Calculated properties

Compound, Space group, System, Functional, Remark, Result, experimental value
Al2Cu, P-3m1, "(10-10) surface, 7.4 Å film", GGA-PBE, -, WF 4.10 eV, -
Sn8AuPd, #21, -, PET-OMAD-S (machine-learned potential), -, formation energy per atom -0.21 eV per atom, -
CsCl-type cobalt aluminide, -, "Mo at the Al position, 1 in every 16 substituted", GGA-PBEsol, -, total magnetic moment per cell 2.653 μB; largest single-site spin moment (m_max) 0.192 μB, -
TaWN2, P3m1, "(11-20) surface, 7.6 Å film", SevenNet-l3i5 (machine-learned potential), -, specific surface energy 0.98 J/m2, -
CdCaO2, #123, "neutral missing O atom (next to 4 Ca and 2 Cd), 32-atom supercell", GGA-PBEsol, -, average outward displacement of the defect's nearest neighbors 0.027 Å; maximum host-atom displacement Δr_max 0.098 Å, -
BiSbSeTe2, #160, "two-dimensional crystal, 2 layers thick", PBE+D3(BJ), -, nearest-neighbor distance averaged over all atoms 2.975 Å; thickness d from the bottommost to the topmost atom 17.17 Å; avg. interlayer spacing 9.840 Å, -
CoMgGeO4, #74, -, HSE, -, calculated energy gap between occupied and unoccupied states 3.271 eV; largest single-site spin moment (m_max) 2.496 μB, -
Al2CS, #156, "(11-20) face, 6.9 Å thin film", GGA-PBE, -, calculated E_gap 1.57 eV, -
W3Ge2Si4, #12, -, LDA, -, formation energy per atom -0.28 eV per atom, -
BeGeAsP, #6, "neutral missing P atom (next to 3 Be and 1 Ge), 32-atom supercell", GGA-PBEsol, -, density of electronic states g(E) within roughly 0.4 eV on either side of the Fermi level 0.117 states/eV per atom, -
Al2CTe, R3m, "(11-20) surface, 7.3 Å film", HSE, -, calculated minimum direct band gap 1.585 eV, -
Sn2CuAuNi4, #166, "Fe at the Ni position (next to 3 Au, 1 Cu, 6 Ni and 4 Sn), 1 in every 16 substituted", GGA-PBEsol, -, density of electronic states g(E) within roughly 0.4 eV on either side of the Fermi level 0.575 states/eV per atom; DOS spin polarization near E_F -9.40 %; total magnetic moment per cell 2.513 μB; largest single-site spin moment (m_max) 2.157 μB, -
PbBiP12, #2, -, PBE+D3(BJ), -, density of electronic states g(E) within roughly 0.4 eV on either side of the Fermi level 0.373 states/eV per atom, -
Lu2O3, P-3m1, "(0001) surface, 11.3 Å film", HSE06@PBE, -, calculated E_gap 5.82 eV, "bulk Lu2O3 (cubic, Ia-3): band gap = 5.8 eV"
C49 hafnium disilicide, #63, "(0 0 1) face, 5.5 Å thin film", PW91, -, WF 4.16 eV, HfSi2 (Cmcm): work function = 4.51 eV (298 K)
Co4Ir, #12, "(1 0 0) face, 7.3 Å thin film", SevenNet-l3i5 (machine-learned potential), -, specific surface energy 2.50 J/m2, -
zinc telluride, -, "(1 1 0) face, 4.3 Å thin film", PET-OMAD-S (machine-learned potential), -, specific surface energy 0.28 J/m2, "surface energy = 0.56 J/m² ((110) face, fracture energy, fracture experiments)"
3C-SiC, F-43m, "Sn substituting for Si, 1 in 27", PET-OMat-S (machine-learned potential), -, substitutional energy 3.01 eV, -
chalcopyrite zinc tin phosphide, -, -, vdW-DF-cx, -, mean atomic volume 23.1 Å³ per atom, -
GaTlSeTe, #127, "(1 0 0) face, 12.7 Å thin film", GGA-PBE, -, calculated minimum direct band gap 0.807 eV, -
ordered HfS0.5Se0.5Te, #8, "two-dimensional crystal, 1L", r²SCAN+rVV10, doubtful, density of electronic states g(E) within roughly 0.2 eV on either side of the Fermi level 0.130 states/eV per atom, -
YSc3InN5, Imm2, "neutral Sc vacancy (site 2 of 3), 30-atom cell, from the pure elements", SevenNet-l3i5+D3(BJ) (machine-learned potential), -, formation enthalpy 8.07 eV, -
AuNa3, #225, -, GGA-PBEsol, doubtful: the cell and its end members may not have kept one structure, mixing energy relative to Au and Na in the Im-3m structure -140.4 meV atom⁻¹, -
Ga2AlP2As, Imm2, "(010) surface, 5.9 Å film", PET-OMat-S (machine-learned potential), -, specific surface energy 0.77 J/m2, -
nickel thiophosphate, #12, -, PBE+D3(BJ), not the ground state, mean atomic volume 17.7 Å³ per atom, -
RhCoSc, #74, -, GGA-PBE, doubtful, unit-cell parameter a 4.817 Å; lattice parameter b 5.246 Å; lattice constant c 7.125 Å, -
NbTi5, #8, "(0 1 0) face, 5.7 Å thin film", optB88-vdW, -, WF 3.59 eV, -
TiGeSi, #43, "(1 1 0) face, 4.2 Å thin film", GGA-PBEsol, -, calculated E_gap 0.00 eV, -
ordered Y3Sc0.5Al0.5N4, #12, "C at the N position (site 3 of 4), doped with 12.5% carbon", GGA-PBEsol, -, unit-cell parameter a 21.95 Å; lattice parameter b 3.337 Å; lattice constant c 5.940 Å; ⟨d⟩ from the doped site to its 6 NNs 2.386 Å; relative change in volume per atom 2.186 %, -
body-centered cubic metallic lithium, -, -, r²SCAN+D3(BJ), -, mean atomic volume 20.2 Å³ per atom, "volume = 21.61 Å³/atom (293 K, diffraction)"
Cu6RhIr, #187, "neutral interstitial C, 24-atom supercell", r²SCAN, -, density of electronic states g(E) within roughly 0.4 eV on either side of the Fermi level 0.587 states/eV per atom, -
magnesia, -, "(110)-oriented film, ca. 10 Å thick, outermost magnesium exchanged for nickel", r²SCAN, -, largest single-site spin moment (m_max) 1.578 μB, -